DFT results

Zn3BiPAs2 (space group P-6m2, No. 187) by DFT (r2SCAN) → formation energy 0.10 eV/atom
Ti4CN3 (space group Cmmm) by TPSS (remark: doubtful: it includes the strain energy of another functional's geometry) → formation energy -1.64 eV/atom
Au5HBr4 (space group I4/mmm, No. 139) by PBEsol+D3(BJ) (remark: doubtful: it includes the strain energy of another functional's geometry) → formation energy 0.05 eV/atom
GeSi4C5 (space group P3m1, No. 156) by DFT (PBEsol) → formation energy -0.14 eV/atom
Sr4Ni6MoO16 (space group Fmm2, No. 42) by PBE+U → formation energy -1.77 eV/atom
Ga2AsSb (space group P3m1) by r2SCAN+D4 → formation energy -0.28 eV/atom
Au2Pb (space group Fd-3m) by PET-MAD-S 1.6 (machine-learned potential) → formation energy -0.05 eV/atom; vs measured: formation enthalpy -9.3 kJ/mol, or -0.03213 eV/atom (298 K, drop solution calorimetry in liquid lead)
ScNb3Al12 (space group P4mm, No. 99) by DFT (PBEsol) (remark: doubtful: it includes the strain energy of another functional's geometry) → formation energy -0.37 eV/atom
ScSbSTe2 (space group R3m, No. 160) by DFT (r2SCAN) (remark: doubtful: it includes the strain energy of another functional's geometry) → formation energy -0.88 eV/atom
HfSi2C3 (space group P3m1, No. 156) by SevenNet-0 (machine-learned potential) → formation energy -0.20 eV/atom
WN (space group P63mc, No. 186) by DFT (LDA) → formation energy -0.41 eV/atom; vs measured: WN (δ, WC-type, P-6m2): formation enthalpy -24.5 kJ/mol, or -0.127 eV/atom (298 K)
Sb3NTe3 (space group P-62m) by DFT (r2SCAN) (remark: doubtful: it includes the strain energy of another functional's geometry) → formation energy 0.17 eV/atom
Mo4Se3Te5 (space group P3m1) by DFT (LDA) (remark: doubtful: it includes the strain energy of another functional's geometry) → formation energy -0.43 eV/atom
Ge2Sb2Te5 (space group Cm, No. 8) by PET-OMat-S (machine-learned potential) → formation energy -0.08 eV/atom; vs measured: Ge2Sb2Te5 (layered tetradymite-like, P-3m1): formation enthalpy -96.16 kJ/mol, or -0.1107 eV/atom (298 K, silver-saturated, extrapolated from 455-505 K, EMF of galvanic cells)
B1 SiC by DFT (LDA) → formation energy 0.39 eV/atom; vs measured: SiC (phase not stated): formation enthalpy -65 kJ/mol (298 K)
W4Mo3N7 (space group P3m1, No. 156) by DFT (PBE) (remark: doubtful: it includes the strain energy of another functional's geometry) → formation energy -0.20 eV/atom
MoPtSe4 (space group P-6m2, No. 187) by PBE+D3(BJ) → formation energy -0.26 eV/atom
HfPtSi (space group F-43m) by DFT (r2SCAN) → formation energy -1.10 eV/atom
In2B2SbP3 (space group Fmm2, No. 42) by PET-OMat-S (machine-learned potential) → formation energy 0.13 eV/atom
BaSc2HfO6 (space group R32, No. 155) by DFT (PBEsol) → formation energy -3.30 eV/atom
W2SSe3 (space group P3m1, No. 156) by DFT (LDA) (remark: doubtful: it includes the strain energy of another functional's geometry) → formation energy -0.71 eV/atom
CdZn5STe5 (space group P3m1, No. 156) by r2SCAN+D3(BJ) → formation energy -0.55 eV/atom
La2IrCuSb4 (space group P-4m2) by SCAN (remark: doubtful: it includes the strain energy of another functional's geometry) → formation energy -0.78 eV/atom
Ta6PbSn (space group Pm-3, No. 200) by PET-OMAD-S (machine-learned potential) → formation energy 0.08 eV/atom
PbPd3S4 (space group Pmmm, No. 47) by DFT (LDA) → formation energy -0.36 eV/atom
Hf2Ti6CN3 (space group C2/m, No. 12) by PET-MAD-S 1.6 (machine-learned potential) → formation energy -1.26 eV/atom
InGa2Sb3 (space group Cm, No. 8), ordered Cm structure with 44% unlike-atom pairs by LAK (remark: doubtful: it includes the strain energy of another functional's geometry) → formation energy -0.26 eV/atom
TiTaMoSi6 (space group P2, No. 3) by DFT (LDA) (remark: doubtful: it includes the strain energy of another functional's geometry) → formation energy -0.59 eV/atom
BaSc2ZrO6 (space group P21/c, No. 14) by MACE-MPA-0 (machine-learned potential) → formation energy -3.32 eV/atom
Ca6BiSbN2 (space group Fm-3m, No. 225) by DFT (LDA) → formation energy -1.28 eV/atom
LiYS2 (space group R-3m) by DFT (PBEsol) → formation energy -1.91 eV/atom
cubic CaTiO3 (space group Pm-3m, No. 221), initial space group Cmmm by DFT (PBE) → formation energy -3.09 eV/atom; vs measured: CaTiO3 (α): formation enthalpy -1658.5 kJ/mol, or -3.4379 eV/atom (298 K)